Computed values

With PBEsol, we obtain for In₂AlAs₃ in P3m1 (-3.6% uniaxial strain along [11-20]) a mean atomic volume of 25.8 Å3/atom. Calculations on ordered AlSb₀.₇₅P₀.₂₅ in P4̄3m with PET-OMAD-S (machine-learned potential) yield a mean atomic volume of 26.7 Å3/atom. Calculations on ordered InAs₀.₅P₀.₅ in P4̄m2 (-1% uniaxial strain along [001]) with GFN1-xTB (tight binding) yield a mean atomic volume of 27.2 Å3/atom. Calculations on ordered WS₁.₅Se₀.₅ in Pmm2 with PET-OMAD-S+D3(BJ) (machine-learned potential) yield a mean atomic volume of 17.1 Å3/atom. Calculations on Zr₂CN in R3̄m (+1.5% biaxial strain in the (0001) plane) with SevenNet-0 (machine-learned potential) yield a mean atomic volume of 13.0 Å3/atom. Calculations on Zr₂N in P4₂/mnm with r2SCAN yield a mean atomic volume of 16.1 Å3/atom. Calculations on Ga6P3As2Sb in P1 with PBEsol+D3 yield a mean atomic volume of 22.2 Å3/atom. With PET-MAD-S 1.6 (machine-learned potential), we obtain for ZrNbRu₂Si₂ in Pm (-2% uniaxial strain along [100]) a mean atomic volume of 15.1 Å3/atom. Calculations on Ge3N2P2 in Pm (-1% biaxial strain in the (001) plane) with PBE yield a mean atomic volume of 16.3 Å3/atom. With Stillinger-Weber (force field), we obtain for Zn₆SSe₃Te₂ in P3m1 (at 4.5 GPa) a mean atomic volume of 23.2 Å3/atom. Calculations on NbSiC₂ in Pm with LDA yield a mean atomic volume of 11.8 Å3/atom. Calculations on clausthalite (lead(II) selenide) (-0.5% biaxial strain in the (111) plane) with GFN1-xTB (tight binding) yield a mean atomic volume of 25.9 Å3/atom. Experiment gives unstrained PbSe (Fm-3m) a volume of 28.67 Å³/atom (298 K, diffraction).